Benchmark for PtAs2 (Pa-3)

Bulk modulus. Calculations give 162 GPa with PBE0, 133.3 GPa with SevenNet-0 (machine-learned potential), 130 GPa with revPBE, 135.5 GPa with PBE, 151 GPa with PBE+D3, 160 GPa with r²SCANh, 142.6 GPa with PET-OMAD-S (machine-learned potential), 127 GPa with RPBE, 161 GPa with HSE06, 164 GPa with LDA, 155 GPa with AM05, 153 GPa with r2SCAN, 156.1 GPa with PBEsol and 159 GPa with revPBE+D3. Experiment gives 224 GPa (cubic pyrite, powder, synchrotron X-ray diffraction in diamond anvil cell) and 220 GPa (high-pressure equation of state).

Lattice thermal conductivity at 300 K. Calculations give 22.09 W/(m K) with PET-MAD-S 1.6 (machine-learned potential), 27 W/(m K) with r2SCAN and 29.11 W/(m K) with PBEsol. Measurements give 40 W/(m K) (thermal conductivity, 300 K).

Debye temperature. Calculations give 384.2 K with r2SCAN, 372 K with LAK, 371 K with revPBE+D3, 354.1 K with PBE, 376 K with LDA, 415 K with r²SCAN0, 368.1 K with PBE+D3(BJ), 370 K with PBEsol, 329.6 K with MACE-MPA-0 (machine-learned potential), 394 K with HSE06, 374 K with B3LYP, 398 K with PBE0, 306 K with vdW-DF2 and 338 K with rVV10. Experiment gives 325 K (approximate).

Formation energy. Calculations give -0.55 eV/atom with PBEsol, -0.699 eV/atom with SCAN, -0.59 eV/atom with the RPA on formation and cohesion (on PBEsol's orbitals), -0.567 eV/atom with LDA, -0.653 eV/atom with HSE06, -0.592 eV/atom with r2SCAN, -0.685 eV/atom with HSE06+D3, -0.641 eV/atom with r²SCANh, -0.515 eV/atom with PBE, -0.613 eV/atom with r²SCAN+D3, -0.443 eV/atom with RPBE, -0.531 eV/atom with SevenNet-l3i5 (machine-learned potential), -0.452 eV/atom with rVV10 and -0.507 eV/atom with optB86b-vdW. Measurements give -176 kJ/mol, or -0.607 eV per atom (formation enthalpy, give or take 0.051, at 298 K, from decomposition pressures by torsion effusion) and -175.7 kJ/mol, or -0.6071 eV/atom (formation enthalpy, powder, 298 K, torsion effusion decomposition pressures).

Lattice constant a. Calculations give 6.025 Å with optB86b-vdW, 6.095 Å with RPBE, 5.978 Å with PBE0, 5.943 Å with LDA, 5.976 Å with HSE06, 6.009 Å with r2SCAN, 6.059 Å with r²SCAN-L, 6.191 Å with BLYP, 5.986 Å with OFR2, 5.983 Å with PBEsol, 5.957 Å with MS2, 5.991 Å with PBE+D3, 5.937 Å with HSEsol and 6.059 Å with PBE. In the lab it is 5.968 Å (pyrite, 298 K, X-ray diffraction), 5.95 Å (C2 (pyrite type), diffraction) and 5.967 Å (pyrite type, X-ray diffraction).

Density. Calculations give 10.56 g/cm³ with r2SCAN, 10.71 g/cm³ with HSE06, 10.68 g/cm³ with r²SCANh, 10.65 g/cm³ with PBE+D3(BJ), 10.7 g/cm³ with PBEsol, 10.43 g/cm³ with rev-vdW-DF2, 10.3 g/cm³ with PBE and 10.66 g/cm³ with r²SCAN+rVV10. Experiment gives 10.5 g/cm³ (sperrylite, mineral specific gravity) and 10.6 g/cm³ (sperrylite, printed as specific gravity).

Volume. Calculations give 17.9 Å³/atom with r²SCAN+D4, 17.93 Å³/atom with PBE+D3(BJ), 17.85 Å³/atom with PBEsol, 17.82 Å³/atom with HSE06, 18.26 Å³/atom with vdW-DF3-opt2, 17.57 Å³/atom with HISS+SOC, 17.81 Å³/atom with PBE0, 17.75 Å³/atom with AM05, 18.77 Å³/atom with revPBE, 18.54 Å³/atom with PBE, 18.64 Å³/atom with optB88-vdW, 20.78 Å³/atom with vdW-DF2, 17.91 Å³/atom with r²SCAN+rVV10 and 18.08 Å³/atom with r2SCAN. In the lab it is 17.70 Å³/atom (diffraction) and 17.71 Å³/atom (diffraction).

Band gap. Calculations give 0.35 eV with r2SCAN, 0.00 eV with vdW-DF2, 0.09 eV with r²SCAN with its own U and V, on the r²SCAN structure, 0.00 eV with rVV10, 1.23 eV with PBE0, 0.68 eV with HSE06, 0.73 eV with HSE06+D3(BJ)-ATM, 0.06 eV with PBE, 4.48 eV with LC-ωPBE, on the r²SCAN structure, 0.21 eV with PBE+D3, 0.17 eV with LDA, 1.13 eV with PBE0, on the r²SCAN structure, 0.21 eV with PBEsol and 0.00 eV with BLYP. In the lab it is 0.5 eV and 0.8 eV (thermal gap).